DFT results

According to DFT (PBEsol), perovskite CaTiO3 ((111) film clamped to the lattice of SrRuO3, space group Pc, pseudocubic axes a ≤ b ≤ c) (remark: not checked against measurements) has a lattice constant a of 3.835 Å, a length of lattice vector b of 3.835 Å, a lattice constant c of 3.865 Å, a V/Z of 56.78 Å³, a ⟨B–X–B⟩ angle (B = octahedral cation, X = bridging anion) of 153.8 deg and a max(abs(α − 90°), abs(β − 90°), abs(γ − 90°)) of 1.9 deg. At the DFT (PBEsol) level, polar orthorhombic (Pca21) HfO2 with Sc on 12.5% of the cation sites and compensating vacancies on 3.12% of the O sites ((111)-oriented film at +2% biaxial strain, single Hf28Sc4O62 special quasirandom structure) (remark: not checked against measurements) shows an a of 5.240 Å, a unit-cell dimension along the b axis of 5.058 Å and a c of 5.092 Å. At the DFT (PBEsol) level, wurtzite Al0.67Sc0.33N with Y on 8.33% of the cation sites ((0001) film at -1% biaxial strain, one quasi-random Al28Sc16Y4N48 cell) (remark: not checked against measurements) shows an a of 3.300 Å and a c of 5.063 Å. According to r²SCAN+rVV10, Ti-substituted Pca2₁ Hf0.5Zr0.5O2, 6.25% of cation sites ((001)-oriented film at +1% biaxial strain, single Hf15Zr15Ti2O64 special quasirandom structure) (remark: not checked against measurements) has an a of 5.295 Å, a unit-cell dimension along the b axis of 5.069 Å and a c of 5.024 Å. Experimentally, V3B2 (P4/mbm) has a = 5.746, c = 3.036 Å (diffraction). At the DFT (r2SCAN) level, V3B2 (P4/mbm) shows a lattice constant a of 5.7008 Å and a lattice constant c of 3.0054 Å. According to DFT (LDA), perovskite-structured BaTiO3 (biaxially strained (110) film, ε = 0%, space group R3m, pseudo-cubic frame with a ≤ b) (remark: not checked against measurements) has a lattice constant a of 3.949 Å, a length of lattice vector b of 3.949 Å, a lattice constant c of 3.948 Å, a V/Z of 61.56 Å³, a ⟨B–X–B⟩ angle (B = octahedral cation, X = bridging anion) of 174.1 deg and a max(abs(α − 90°), abs(β − 90°), abs(γ − 90°)) of 0.1 deg. According to DFT (PBEsol), Ti-substituted Pca2₁ HfO2, 6.25% of cation sites ((111)-oriented film at 0% biaxial strain, single Hf30Ti2O64 special quasirandom structure) (remark: not checked against measurements) has an a of 5.221 Å, a unit-cell dimension along the b axis of 4.996 Å and a c of 5.025 Å. According to DFT (PBEsol), Hf-alloyed SrTiO3 perovskite with 1 Hf on the Ti sublattice per 4 formula units (P1 phase, (110) film, biaxial strain of +2%, a ≤ b in pseudocubic notation) (remark: not checked against measurements; for one orientation of the dopants) has a lattice constant a of 3.949 Å, a length of lattice vector b of 3.955 Å, a lattice constant c of 4.021 Å, a V/Z of 62.77 Å³, a ⟨B–X–B⟩ angle (B = octahedral cation, X = bridging anion) of 166.4 deg and a max(abs(α − 90°), abs(β − 90°), abs(γ − 90°)) of 2.0 deg. At the r²SCAN+rVV10 level, Al0.75Sc0.25N:Mg (layered hexagonal, planarity enforced, Mg = 6.25% of cations, compensating V_N = 2.08% of N sites) (cell and ions relaxed to zero stress, single Al33Sc12Mg3N47 SQS cell) (remark: not checked against measurements) shows an a of 3.416 Å and a c of 4.255 Å. According to DFT (r2SCAN), polar orthorhombic (Pca21) ZrO2 with Dy on 18.8% of the cation sites and compensating vacancies on 4.69% of the O sites (cell and ions relaxed to zero stress, single Zr26Dy6O61 SQS cell) (remark: not checked against measurements; the polar phase is strongly distorted; a more distorted form of the stress-free polar phase is lower) has an a of 5.264 Å, a unit-cell dimension along the b axis of 5.144 Å and a c of 5.180 Å. According to DFT (LDA), rutile TiO2 with 2 In for Ti and 2 Sb for Ti in 8 formula units (lowest arrangement found, stress-free, space group Cmmm, the ideal rutile cell's axes a ≤ b) (remark: not checked against measurements) has a lattice constant a of 4.646 Å, a length of lattice vector b of 4.646 Å, a lattice constant c of 3.060 Å, a V/Z of 33.03 Å³ and a max(abs(α − 90°), abs(β − 90°), abs(γ − 90°)) of 0.4 deg. According to DFT (r2SCAN), a random wurtzite Al0.833Y0.167N alloy has an a of 3.227 Å, a lattice constant c of 5.089 Å, a mean Al-N bond distance of 1.914 Å and a mean N-Y bond distance of 2.205 Å. At the r²SCAN+rVV10 level, polar orthorhombic ZrO2 whose cation sites are 6.25% Gd and 6.25% Ga, with 3.12% of the O sites vacant to compensate (cell and ions relaxed to zero stress, single Zr28Gd2Ga2O62 SQS cell) (remark: not checked against measurements) shows an a of 5.272 Å, a unit-cell dimension along the b axis of 5.074 Å and a c of 5.116 Å. At the r²SCAN+rVV10 level, yttrium-doped Al0.67Sc0.33N, rocksalt phase, doping level 12.5% of cation sites (cell and ions relaxed to zero stress, single Al26Sc16Y6N48 SQS cell) (remark: not checked against measurements) shows an a of 4.351 Å. At the DFT (PBEsol) level, GaN (P6_3mc) (wurtzite-type crystal structure) shows a lattice constant a of 3.186 Å and a lattice constant c of 5.190 Å. Measurements on Mg2Rh5GeB2 (P4/mbm) find a = 9.317, c = 2.906 Å. According to DFT (r2SCAN), Mg2Rh5GeB2 (P4/mbm) has a lattice constant a of 9.332 Å and a lattice constant c of 2.909 Å. In the lab, Cu2HfIn (Fm-3m) shows a = 6.351 Å (single crystal, single-crystal X-ray diffraction). At the DFT (r2SCAN) level, Cu2HfIn (Fm-3m) shows a lattice constant a of 6.350 Å. At the DFT (r2SCAN) level, Mg-V co-doped wurtzite AlN with 16.7% Mg and 8.33% V on the cation sites (cell and ions relaxed to zero stress, single Al36Mg8V4N48 SQS cell) (remark: not checked against measurements) shows an a of 3.158 Å and a c of 5.014 Å. At the DFT (PBEsol) level, AlN, layered hexagonal, buckling suppressed by constraint, Lu dopant on 8.33% of cation sites (pinned to the wurtzite polymorph's (0001) surface mesh, biaxial in-plane strain of +1%, cation disorder from a single Al44Lu4N48 SQS) (remark: not checked against measurements) shows an a of 3.196 Å and a c of 4.417 Å. At the DFT (LDA) level, perovskite SrTiO3 with 1 Mg and 2 Ta both substituting for Ti per 4 formula units (zero-stress geometry in P-1, lowest-energy atomic arrangement found, axes chosen so that a_pc ≤ b_pc ≤ c_pc) (remark: not checked against measurements) shows a lattice constant a of 3.913 Å, a length of lattice vector b of 3.918 Å, a lattice constant c of 3.935 Å, a V/Z of 60.32 Å³, a ⟨B–X–B⟩ angle (B = octahedral cation, X = bridging anion) of 164.2 deg and a max(abs(α − 90°), abs(β − 90°), abs(γ − 90°)) of 0.2 deg. As measured, InN (P63mc) has a = 3.53, c = 5.7 Å (wurtzite, powder X-ray diffraction). According to DFT (r2SCAN), hexagonal InN has a lattice constant a of 3.552 Å and a lattice constant c of 5.729 Å. As measured, NbPd3 (I4/mmm) has a = 3.895, c = 7.913 Å (diffraction). At the DFT (r2SCAN) level, alpha-NbPd3 shows a lattice constant a of 3.9014 Å and a lattice constant c of 8.0256 Å. At the DFT (LDA) level, Zn-Ti codoped zincblende GaN with 16.7% and 16.7% of the cations replaced, respectively (cell and ions relaxed to zero stress, single Ga32Zn8Ti8N48 SQS cell) (remark: not checked against measurements) shows an a of 4.481 Å. At the DFT (PBEsol) level, gallium-doped AlN, rocksalt phase, doping level 83.3% of cation sites (cell and ions relaxed to zero stress, single Ga40Al8N48 SQS cell) shows an a of 4.193 Å. According to r²SCAN+rVV10, Ca-alloyed SrTiO3 perovskite with 4 Ca on the Sr sublattice per 8 formula units (single SQS, (001) film under +1% biaxial strain, space group Pm, pseudocubic axes a ≤ b) (remark: not checked against measurements; for one orientation of the dopants) has a lattice constant a of 3.906 Å, a length of lattice vector b of 3.906 Å, a lattice constant c of 3.820 Å and a V/Z of 58.28 Å³. At the DFT (LDA) level, rock-salt GaN co-doped with 16.7 at.% Zn and 16.7 at.% Zr (cation basis) (cell and ions relaxed to zero stress, single Ga32Zn8Zr8N48 SQS cell) (remark: not checked against measurements) shows an a of 4.279 Å. According to DFT (PBEsol), perovskite-phase SrTiO3 with 1 aluminum substituted for titanium and 1 hydrogen interstitial for every 4 formula units (stress-free P1 cell, most stable ordering found, pseudocubic frame with a ≤ b ≤ c) (remark: not checked against measurements) has a lattice constant a of 3.843 Å, a length of lattice vector b of 3.901 Å, a lattice constant c of 3.912 Å, a V/Z of 58.64 Å³, a ⟨B–X–B⟩ angle (B = octahedral cation, X = bridging anion) of 170.2 deg and a max(abs(α − 90°), abs(β − 90°), abs(γ − 90°)) of 0.9 deg. According to hybrid DFT (HSE06), wurtzite Al0.67Sc0.33N with In on 16.7% of the cation sites (stress-free, one quasi-random Al24Sc16In8N48 cell) (remark: not checked against measurements) has an a of 3.326 Å and a c of 5.142 Å. At the DFT (r2SCAN) level, polar orthorhombic (Pca21) Hf0.5Zr0.5O2 with Mg on 3.12% of the cation sites and compensating vacancies on 1.56% of the O sites ((111) film at +1% biaxial strain, one quasi-random Zr16Hf15MgO63 cell) (remark: not checked against measurements) shows an a of 5.284 Å, a unit-cell dimension along the b axis of 5.075 Å and a c of 5.102 Å. At the DFT (PBEsol) level, Te-substituted Pca2₁ ZrO2, 6.25% of cation sites (cell and ions relaxed to zero stress, single Zr30Te2O64 SQS cell) (remark: not checked against measurements) shows an a of 5.279 Å, a unit-cell dimension along the b axis of 5.066 Å and a c of 5.081 Å. According to DFT (PBEsol), lutetium-doped Ga0.75Sc0.25N, rocksalt phase, doping level 2.08% of cation sites (cell and ions relaxed to zero stress, single Ga35Sc12LuN48 SQS cell) (remark: not checked against measurements) has an a of 4.305 Å. At the r²SCAN+rVV10 level, TiO2 (anatase, 8 f.u.) with Sb on 1 of the Ti sites and N on 1 of the O sites (lowest-energy arrangement identified, unstressed, Cm, a ≤ b in the ideal anatase setting) (remark: not checked against measurements) shows a lattice constant a of 3.790 Å, a length of lattice vector b of 3.805 Å, a lattice constant c of 9.658 Å and a V/Z of 34.83 Å³.